Simulation summary

| Formula | Symmetry | Case | Functional | Cell volume per atom [Å³/atom] | measured |
|---|---|---|---|---|---|
| WK2O2F4 | C2/m | - | DFT (r2SCAN) | 15 | - |
| fcc aluminum | - | - | r2SCAN+rVV10 | 16 | volume 16.60 Å³/atom (diffraction) |
| V3TaTi4C4 | R3m | - | r2SCAN+SOC | 12 | - |
| cuprous oxide | Pn-3m | - | SOGGA | 13 | volume 12.97 Å³/atom (diffraction) |
| CsRbCa2Sb2 | P4mm | - | SCAN+rVV10 | 42 | - |
| GaAl2Zr | I4/mmm | - | DFT (LDA) | 17 | - |
| Zn3Hg3Se2S2Te2 | Cm | - | r2SCANh | 27 | - |
| ZnSiAs2 | R3m | at 3 GPa | DFT (r2SCAN) | 21 | - |
| AgPt2V | P4/mmm | - | PET-OMat-S (machine-learned potential) | 15 | - |
| Sn3Si7 | I-4m2 | -0.5% biaxial strain in the (001) plane | GFN1-xTB (tight binding) | 25 | - |
| L21 InPd2Zr | - | - | DFT (r2SCAN) | 18 | - |
| ordered Ga0.6Al0.4Sb | C2 | - | PET-OMat-S (machine-learned potential) | 30 | - |
| SnNa2TeO6 | R3 | - | SevenNet-l3i5 (machine-learned potential) | 14 | SnNa2TeO6 (P21/c): volume 11.35 Å³/atom (diffraction) |
| Ag4CaP2 | Cmmm | +0.8% biaxial strain in the (001) plane | r2SCAN+D3(BJ)-ATM | 18 | - |
| Rb2VMnF6 | Fm-3m | - | PBEsol+U | 15 | - |
| VAgBaRbSe4 | I-4 | - | DFT-PBEsol | 29 | - |
| WNbTa4 | C2/m | +1.6% biaxial strain in the (010) plane | r2SCAN+D3(BJ) | 18 | - |
| CdI2-type vanadium diiodide | - | - | r2SCAN+D3(BJ) | 32 | - |
| AlTa8 | I4/mmm | +1% biaxial strain in the (001) plane | BEEF-vdW | 18 | - |
| tungsten disulfide | P63mc | - | rVV10 | 19 | WS2 (R3m): volume 17.74 Å³/atom (diffraction) |
| Y2SiS | R-3m | - | hybrid DFT (HSE06) | 23 | - |
| Ru4VSc3 | P4/mmm | - | SOGGA | 15 | - |
| YGeBi | Cmcm | - | r2SCAN-L | 26 | - |
| RbCaSbI6 | P312 | - | MACE-MPA-0+D3(BJ) (machine-learned potential) | 46 | - |